Calculated properties

Formula, Symmetry, Case, Functional, Remark, Result, lab value
rhombohedral antimony, -, "substitutional Sn dopant (Sn_Sb), 1 of 32 replaced", DFT-PBE, doubtful, D(E) averaged from about 0.4 eV below to about 0.4 eV above EF 0.201 states/eV per atom, -
ZrSn2S6, C2/m, "2D sheet, layer count 2", PBE+D3(BJ), -, average electron effective mass 1.09 m0, -
Ti4Al2CN, P-3m1, "(10-10) surface, 7.8 Å film", DFT-PBEsol, -, D(E) averaged from about 0.2 eV below to about 0.2 eV above EF 0.730 states/eV per atom, -
berndtite (tin(IV) sulfide), P-3m1, "P replacing S (P_S), (0001)-oriented, in-plane biaxial strain of +1.6%, 1 of 18 sites doped", PBE+D3(BJ), -, calculated widest gap in the density of states around EF 0.701 eV; calculated HOMO-LUMO gap 0.000 eV, "undoped SnS2 (2H polytype, hexagonal layered, P-3m1): band gap = 2.25 eV (single crystal, 300 K, FTIR optical absorption)"
B2 TiRu, Pm-3m, -, DFT (r2SCAN), -, D(E) averaged from about 0.4 eV below to about 0.4 eV above EF 0.240 states/eV per atom, -
Bi2O2Te (bismuth oxytelluride), I4/mmm, "(101) slab, d_slab = 3.8 Å", PBEsol+D3(BJ), doubtful: it includes the strain energy of another functional's geometry, E_surf 0.96 J m⁻², -
WMoGeSi3, P4mm, -, DFT-PBEsol, -, cell parameter a 3.224 Å; c-axis lattice parameter 7.918 Å; crystal density 8.809 g cm⁻³; mean nearest-neighbour (NN) spacing 2.595 Å; smallest interatomic separation 2.563 Å, -
(11-20) KMgAs surface, P63mc, d_slab = 4.5 Å, DFT-PBEsol, -, mean nearest-neighbour (NN) spacing 2.697 Å; film thickness measured between the outermost atomic centers 4.814 Å; smallest interatomic separation 2.476 Å, -
SiO2 (silicon dioxide), -, "(100) thin film, around 13 Å in thickness", DFT-PBE, -, cell parameter a 2.693 Å; b-axis length 4.234 Å; mean nearest-neighbour (NN) spacing 1.753 Å; vertical height h between the lowest and highest atoms 12.36 Å, -
chalcopyrite copper aluminum telluride, -, -, DFT-PBE, -, volume 28.1 Å³ per atom, -
defect chalcopyrite cadmium thioaluminate, -, "neutral Al vacancy defect (Vac_Al) (site 1 of 2), supercell of 35 atoms", DFT-PBE, -, net magnetic moment of the simulation cell (spin only) 1 Bohr magnetons; largest local spin magnetic moment μ_spin 0.207 Bohr magnetons, -
(100) AlB2N3 surface, Imm2, d_slab = 6.8 Å, LAK, -, electron affinity 2.99 eV, -
Ge2SnN4, I-42d, -, GLLB-SC, doubtful, direction-averaged hole mass mh (harmonic mean) 1.907 m0, -
Cr2Si2Te5S, -, 2D sheet, WC, doubtful, ionization potential (IP) 5.21 eV, -
HfSnO4, Cmmm, -, DFT-PBEsol, -, volume 12.4 Å³ per atom, -
β-silicon nitride, -, "C replacing N (C_N) (site 1 of 2), 1 of 16 replaced", DFT-PBE, -, cell parameter a 7.723 Å; c-axis lattice parameter 2.920 Å; mean distance between the dopant and its 3 nearest neighbours 1.824 Å; per-atom volume change ΔV/V0 1.448 %, -
(11-20) Al2NP surface, R-3m, d_slab = 7.8 Å, DFT (LDA), -, D(E) averaged from about 0.2 eV below to about 0.2 eV above EF 0.268 states/eV per atom, -
Ga3AlO6, Cm, -, DFT-PBEsol, -, average bond length from Ga to its 4 closest atoms 1.883 Å, -
CsTlClI, P4mm, -, HSE06@PBE, -, calculated widest gap in the density of states around EF 3.335 eV; calculated HOMO-LUMO gap 3.335 eV, -
(11-20) Cs2TiPCl surface, P-6m2, d_slab = 6.4 Å, hybrid DFT (HSE06), -, largest local spin magnetic moment μ_spin 0.850 Bohr magnetons, -
(10-10) Hg2SSe surface, P63mc, d_slab = 3.8 Å, DFT (LDA), -, ionization potential (IP) 5.54 eV, -
Pb3Sn3S3Te2Se, Cm, -, SevenNet-0 (machine-learned potential), -, compression modulus 30 GPa, -
Hf3W3C2N4, P321, -, PET-OMAD-S (machine-learned potential), -, E_f -0.86 eV atom⁻¹, -
cubic rubidium selenide, -, -, PET-MAD-S 1.6+D3(BJ) (machine-learned potential), -, volume 42.1 Å³ per atom, volume = 42.97 Å³/atom (diffraction)
Li4GeO4, Cmcm, -, LAK, -, E_f -2.20 eV atom⁻¹, -
TiNb2Mo4, Cm, "neutral Ti vacancy defect (Vac_Ti), supercell of 28 atoms", DFT-PBEsol, -, mean outward displacement of first-shell atoms from the defect site -0.012 Å; largest atomic shift in the host crystal 0.073 Å, -
MgZnO2, R-3m, "neutral F at an interstitial site (F_i), 28-atom simulation cell, with respect to the elemental phases", SevenNet-l3i5 (machine-learned potential), doubtful, energy of formation 0.75 eV, -
Ba2P, R-3m, "(10-11) surface, 3.9 Å film", WC, -, D(E) averaged from about 0.2 eV below to about 0.2 eV above EF 0.753 states/eV per atom, -
IrPtPd2Si4, Pm, "neutral Ir vacancy defect (Vac_Ir), 32-atom simulation cell, with respect to the elemental phases", DFT-PBEsol, -, energy of formation 2.44 eV, -
Ta3TiC4, Pm-3m, "Cl replacing C (Cl_C) (next to 6 Ta), 1 of 16 replaced", r2SCAN+SOC, -, D(E) averaged from about 0.4 eV below to about 0.4 eV above EF 0.289 states/eV per atom, -
Ti2GaAs3, P-6m2, "P replacing As (P_As) (next to 3 Ga and 3 Ti), 1 of 12 replaced", DFT-PBEsol, -, D(E) averaged from about 0.4 eV below to about 0.4 eV above EF 0.588 states/eV per atom, -
Mg2SnBr6, C2/m, "2D sheet, 1L nanosheet", PBE+D3(BJ), -, ionization potential (IP) 6.31 eV, -